First-principles data

* Zn2Cd2STe3 (space group C2, No. 5): PBEsol lowest optical phonon at the zone centre (negative if imaginary) 44.31 cm⁻¹
* Ti3TaO7 (space group C2221, No. 20): TASK magnetic moment 0.16 μB/atom
* K2MgPbTe4 (space group I-42m, No. 121): B3PW91 calculated band gap 1.22 eV
* La3InCu4O8 (space group R-3m): r2SCAN highest zone-centre vibration of the computed cell 655.5 cm⁻¹, energy of mixing from LaCuO2 and InCuO2 in the R-3m structure 49.95 meV/atom
* Mg3CdTe4 (space group P-43m, No. 215): HSE06 calculated smallest direct gap 2.705 eV [measured: Mg3CdTe4 (alloy, F-43m): band gap 2.8 eV (film)]
* V2NbFe (space group Fm-3m, No. 225): r2SCAN volume 13.3 Å³/atom
* In3AlP3Sb (space group Pmm2, No. 25): PBEsol lowest optical phonon at the zone centre (negative if imaginary) 58.96 cm⁻¹
* α-germanium nitride, ε_[11-20] = +1.2%, uniaxial: r2SCAN+D3(BJ) volume 12.4 Å³/atom